HoCuW2O8 (P2/c): calculated and measured properties

Volume
- calculated, r2SCAN: 12.05 Å³/atom
- expt.: 12.17 Å³/atom (diffraction)